PBE+D3(BJ) gives HfTe2 (P-3m1) an average volume per atom of 28.7 Å³/atom.

GGA-PBEsol predicts that spinel Sn3N4 (Fd-3m) has an average volume per atom of 13.2 Å³/atom.

revPBE gives In2GaAlN4 (P3m1) (at 6 GPa) an average volume per atom of 13.4 Å³/atom.

r²SCAN gives B3PSb2 (P3m1, trigonal) (biaxially strained by -1% in the (0001) plane) an average volume per atom of 15.6 Å³/atom.

GGA-PBEsol gives InGa2N3 (P6_3mc, hexagonal) (uniaxial strain ε = +2% along [11-20]) an average volume per atom of 12.8 Å³/atom.

GGA-PBEsol gives AgCuCd (Imma, orthorhombic) (uniaxial strain ε = +0.75% along [001]) an average volume per atom of 16.4 Å³/atom.

SevenNet-0 (machine-learned potential) gives YCu3Te3 (R-3, rhombohedral) an average volume per atom of 24.0 Å³/atom.

GGA-PBE gives RuCo4Cu (C2/m, monoclinic) an average volume per atom of 11.6 Å³/atom.

As measured, unstrained ZrOS (P213) has a volume of 15.40 Å³/atom (diffraction). r²SCAN gives tetragonal ZrOS (P4/nmm, tetragonal) (uniaxial strain ε = -1% along [110]) an average volume per atom of 13.7 Å³/atom.

LDA gives Ba2ZrTiO6 (P4/mmm) (+1% uniaxial strain along [110]) an average volume per atom of 13.4 Å³/atom.

GGA-PBE predicts that CsYZr2O6 (P4/mmm) has an average volume per atom of 14.5 Å³/atom.

Experiment gives unstrained Mg3Sb2 (P-3m1) a volume of 26.18 Å³/atom (diffraction). GGA-PBEsol predicts that α-Mg3Sb2 (biaxially strained by +1% in the (11-20) plane) has an average volume per atom of 26.1 Å³/atom.

As measured, unstrained Ag (P63/mmc) has a volume of 17.81 Å³/atom (diffraction). EAM (force field) predicts that hcp Ag (biaxially strained by +1.2% in the (10-10) plane) has an average volume per atom of 17.3 Å³/atom.

GGA-PBEsol gives Si2CGe (P3m1) (at 4 GPa) an average volume per atom of 13.8 Å³/atom.

MACE-MPA-0 (machine-learned potential) gives CoV2 (Fm-3m, cubic) an average volume per atom of 14.2 Å³/atom.

r²SCAN gives TiWRuAl2 (I4mm, tetragonal) (uniaxial strain ε = +2% along [100]) an average volume per atom of 14.8 Å³/atom.